GaSeF [P21/m] | rVV10 | E_f -1.4 eV/atom
Hf3Ge3N8 [R-3m], +3% biaxial strain in the (11-20) plane, other dimensions held | DFT (PBEsol) | lowest q = 0 optical phonon frequency ν_opt (minus sign if imaginary) 44.28 cm^-1 | orientationally averaged electronic relative permittivity εr,∞ 9.102 | static refractive index n(0) averaged over directions 3.017
CsTlZrF6 [P312, no. 149] | DFT (r2SCAN) | lowest q = 0 optical phonon frequency ν_opt (minus sign if imaginary) -34.90 cm^-1 | orientationally averaged electronic relative permittivity εr,∞ 2.139 | static refractive index n(0) averaged over directions 1.463 | refractive index difference ne − no -0.079
TiSiO4 [I41/a] | hybrid DFT (HSE06) | calculated energy gap 4.2 eV
Ti3NbC3N [Amm2, no. 38] | SevenNet-l3i5 (machine-learned potential) | V/N 10 Å³ per atom
MgTaRh2 [Fm-3m, no. 225] | rSCAN | V/N 15 Å³ per atom
Mg2Pb3 [R-3m] | rVV10 | DOS within ~0.2 eV of EF 0.508 states/eV per atom
CoI3 [R-3, no. 148] | rVV10 | V/N 32 Å³ per atom
CdGeBi2 [I-42d, no. 122] | HISS+SOC | calculated energy gap 0.0 eV
TaWMoC3 [R3, no. 146] | DFT (LDA) | DOS within ~0.2 eV of EF 0.446 states/eV per atom
ZrNiCuAl [P-6m2, no. 187] | hybrid DFT (HSE06) | calculated energy gap 0.0 eV
La4P3Se [I4/mmm, no. 139] | DFT (r2SCAN) | ρph(300 K) in the ab plane 22.98 μΩ cm | c-axis resistivity due to electron-phonon scattering at 300 K 26.49 μΩ cm | e-ph coupling constant 0.192 | electronic mean free path at T = 300 K 12.96 nm
cubic perovskite CsMgCl3 [Pm-3m] | r2SCAN+D3(BJ)-ATM | V/N 26 Å³ per atom
TiNb5N3 [Cm, no. 8] | DFT (LDA) (remark: doubtful: it includes the strain energy of another functional's geometry) | E_f -1.3 eV/atom
PbSn2ZnTe4 [C2/m, no. 12], on the lattice of CdSn2ZnTe4 | DFT (r2SCAN) | calculated energy gap 0.0 eV
MgTa2O6 [P42/mnm], -0.8% uniaxial strain along [110] | DFT (r2SCAN) | V/N 11 Å³ per atom; vs expt.: unstrained MgTa2O6 (P42/mnm): volume 11.38 Å³/atom (diffraction)